Computed values

PBE run on Ba2TiPbO6 (Amm2, orthorhombic), +1.5% biaxial strain in the (001) plane finished: computed lowest direct bandgap = 0.942 eV
r2SCAN run on Pb2ZrSnO6 (P4/mmm, tetragonal) finished: computed lowest direct bandgap = 2.830 eV
LDA run on YGe2SbTe5 (P3m1, trigonal), +2.4% uniaxial strain along [0001] finished: computed lowest direct bandgap = 0.546 eV
GW (G₀W₀@PBEsol) run on h-boron nitride, started as P63/mmc finished: computed lowest direct bandgap = 5.139 eV; vs experimental value: BN (hexagonal layered, P63/mmc): smallest direct gap = 6.36 eV (film, 300 K, photocurrent excitation spectroscopy)
LDA run on HfSnSSe3 (P3m1, trigonal), +3% biaxial strain in the (0001) plane, other dimensions held finished: computed lowest direct bandgap = 0.947 eV
r²SCAN0 run on SnSiC2 (P-4m2), on the lattice of GeSiC2 finished: computed lowest direct bandgap = 4.111 eV
HSE06@PBE run on CdZnSe2 (Cm, monoclinic) finished: computed lowest direct bandgap = 1.791 eV; vs experimental value: CdZnSe2 (alloy, F-43m): band gap = 2.1 eV (experimental value quoted from Adachi's 2009 compilation)
PBE run on cadmium chloride (CdCl2) (P4_2/mnm, tetragonal) finished: computed lowest direct bandgap = 2.137 eV; vs experimental value: CdCl2 (R-3m): band gap = 6.4 eV (single crystal, near-normal-incidence reflectance)
PW91 run on germanium monosulfide (GeS) (R3m, rhombohedral) finished: computed lowest direct bandgap = 0.496 eV; vs experimental value: GeS (Pnma): smallest direct gap = 1.6 eV (single crystal, room-temperature absorption)
r2SCAN run on SrBaZr2O6 (Pmm2, orthorhombic) finished: computed lowest direct bandgap = 4.091 eV
HSE06 run on GeSn5N8 (I-4) finished: computed lowest direct bandgap = 1.266 eV
vdW-DF-C09 run on In3AlP2As2 (Cm) finished: computed lowest direct bandgap = 0.693 eV